When a neutral Sb-on-In antisite (Sb(In)) in ordered In0.5Al0.5Sb in P-4m2, No. 115 (calculated in a cell of 32 atoms) is calculated with LDA, the calculated energy gap between occupied and unoccupied states is 0.000 eV.

We ran PBEsol on a layered hexagonal AlN(0001) slab (thickness t = 6.3 Å) and found that its calculated min. direct gap is 3.944 eV. As measured, AlN (F-43m) has a smallest direct gap of 5.93 eV (film, spectroscopic ellipsometry).

When a neutral Ta-on-W antisite in Ta3WN4 in P-6m2 (32-atom cell) is calculated with r2SCAN, the average outward displacement of the defect's nearest neighbors is 0.002 Å and the greatest distance moved by any host atom is 0.016 Å.

When a (010) slab of sinoite (Si2N2O) (thickness t = 8.3 Å) is calculated with LDA, the ionization potential (IP) is 6.83 eV.

We ran HSE03 on a nanosheet of Co3CrS4Br4 and found that its maximum site-projected spin moment is 3.031 μB.

We ran PBEsol on a neutral Co monovacancy (V(Co)) in Al2CoO4 spinel (calculated in a cell of 28 atoms) and found that its average outward displacement of the defect's nearest neighbors is 0.061 Å and its greatest distance moved by any host atom is 0.081 Å.

When Ga2S2Se in Cc, No. 9 is calculated with GLLB-SC, the calculated band-gap energy is 2.27 eV.

When a NiCoSi2(010) slab in Pmc2_1, No. 26 (thickness t = 11.5 Å) is calculated with rev-vdW-DF2 (remark: doubtful: it includes the strain energy of another functional's geometry), the surface energy is 3.27 J m-2.

When InGaO3 in R3c is calculated with MACE-MPA-0 (machine-learned potential), the cell volume per atom is 11.4 A^3/atom. Experiment gives InGaO3 (P63/mmc) a volume of 11.42 Å³/atom (diffraction).

When Sb incorporated on the Ge sublattice (Sb(Ge)) (site 2 of 5) in ordered Ge2.5Si0.5N4 in Pm, No. 6 (1 in every 10 substituted) is calculated with PBEsol, the a-axis length is 8.069 Å, the cell length b is 3.099 Å, the unit-cell edge length c is 7.926 Å, the average nearest-neighbor distance at the 4-coordinate dopant site is 2.048 Å and the volume change per atom is 2.299 %.

We ran PBEsol on AuPd3Ca2Si4 in C222, No. 21 and found that its mass per unit volume is 6.752 g cm⁻³, its mean nearest-neighbor separation is 2.565 Å, its a-axis length is 5.963 Å, its cell length b is 9.826 Å, its unit-cell edge length c is 5.950 Å and its average distance between Pd and its 4 nearest neighbours is 2.447 Å.

When Co incorporated on the Pt sublattice (Co(Pt)) in orthorhombic PtSi in Pnma, No. 62 (1 in every 16 substituted) is calculated with SCAN, the density of states N(E) averaged over approximately EF ± 0.4 eV is 0.252 states/eV per atom.

When Ag incorporated on the Cu sublattice (Ag(Cu)) in L10 CuAu in P4/mmm, No. 123 (1 in every 16 substituted) is calculated with PET-OMat-S (machine-learned potential), the substitution energy E_sub is 0.23 eV.

When the (110) surface of LiF in Fm-3m (4.3 Å film) is calculated with PBE+D3(BJ), the ionization potential (IP) is 6.83 eV. When LiF (Fm-3m) is measured, the ionisation energy is 12 eV (approximate value, top of F 2p valence band).

When a neutral P-on-In antisite (next to 4 As) in In3GaPAs3 in Pmm2 (32-atom cell, from the pure elements) is calculated with vdW-DF-cx (remark: doubtful: it includes the strain energy of another functional's geometry), the ΔEf is 1.90 eV.

We ran PBEsol on a body-centered cubic Mo(110) slab (thickness t = 19.8 Å) and found that its density of states N(E) averaged over approximately EF ± 0.2 eV is 0.751 states/eV per atom.

We ran PBE on a GaInNAs(11-20) slab in R3m, No. 160 (thickness t = 7.6 Å) and found that its E_vac − E_CBM is 4.53 eV.

When Ge3Si in R3m is calculated with PBEsol, the a-axis length is 3.974 Å and the unit-cell edge length c is 19.47 Å.

We ran r2SCAN on a sheet of In4Te2SeS and found that its mean nearest-neighbor separation is 2.661 Å, its vertical distance between the top and bottom atoms is 5.757 Å, its a-axis length is 4.155 Å, its cell length b is 7.145 Å, its average distance between Se and its 3 nearest neighbours is 2.661 Å and its average distance between Te and its 3 nearest neighbours is 2.835 Å.

When a nanosheet of α-Bi2Te3 (thickness 1 layer) is calculated with HSE06, the ionization potential (IP) is 5.77 eV. Experimentally, Bi2Te3 (R-3m) has an ionisation energy of 5.3 eV (photoemission threshold).

We ran r2SCAN+D3(BJ) on a nanosheet of ZnMg2Cl6 in C2/m, No. 12 (thickness 1 layer) and found that its ionization potential (IP) is 8.46 eV.

We ran r2SCAN on a (110) surface slab of SiO2 (approximately 12 Å thick) and found that its ionization potential (IP) is 8.35 eV.

We ran r2SCAN on a NbS2(001) slab in I4_1/amd, No. 141 (thickness t = 11.9 Å) (remark: doubtful) and found that its density of states N(E) averaged over approximately EF ± 0.2 eV is 0.341 states/eV per atom.

When cubic perovskite RbMgF3 is calculated with PBE, the cell volume per atom is 14.1 A^3/atom.

When wurtzite CdSe in P63mc is calculated with optB88-vdW, the calculated min. direct gap is 0.533 eV. Experiment gives it a band gap of 1.7 eV (300 K).

When the (100) surface of GeSiO4 in Cmmm (12.3 Å film) is calculated with PBE, the surface energy is 0.96 J m-2.

When a nanosheet of GeBiSbTe4 in R3m, No. 160 (thickness 1 layer) is calculated with r2SCAN+rVV10, the calculated min. direct gap is 0.736 eV. As measured, bulk GeBiSbTe4 (trigonal, R-3m) has a band gap of 0.2 eV.

When a neutral Ba monovacancy (V(Ba)) in TiZrBa2O6 in Fm-3m, No. 225 (pure-element reservoirs, 40-atom supercell) is calculated with PET-OMat-S (machine-learned potential), the ΔEf is 7.91 eV.

We ran LDA on AlGa4P2As3 in R3m, No. 160 and found that its harmonic average of the effective mass of holes over crystal directions is 0.155 m_0, its G_Hill is 48.12 GPa, its E_Hill is 120.4 GPa, its C11 is 154.2 GPa and its C12 is 49.37 GPa.

When a nanosheet of ordered Sn0.25Ge0.75C is calculated with SevenNet-0 (machine-learned potential) (remark: doubtful: the cell and its end members may not have kept one structure), the mixing enthalpy ΔH_mix with respect to GeC and SnC in the same 2D structure is 14.59 meV/atom.

When Nb2CaBaO6 in P4/mmm, No. 123 is calculated with PBEsol, the a-axis length is 4.029 Å, the unit-cell edge length c is 8.043 Å, the mass per unit volume is 5.840 g cm⁻³, the mean nearest-neighbor separation is 2.166 Å and the average distance between Ca and its 12 nearest neighbours is 2.810 Å.

We ran PBE on Br incorporated on the Te sublattice (Br(Te)) in ordered MgTe0.5Se0.5 in P-4m2, No. 115 (1 in every 8 substituted) (remark: doubtful) and found that its total spin magnetic moment of the cell is 0.500 μB and its maximum site-projected spin moment is 0.014 μB.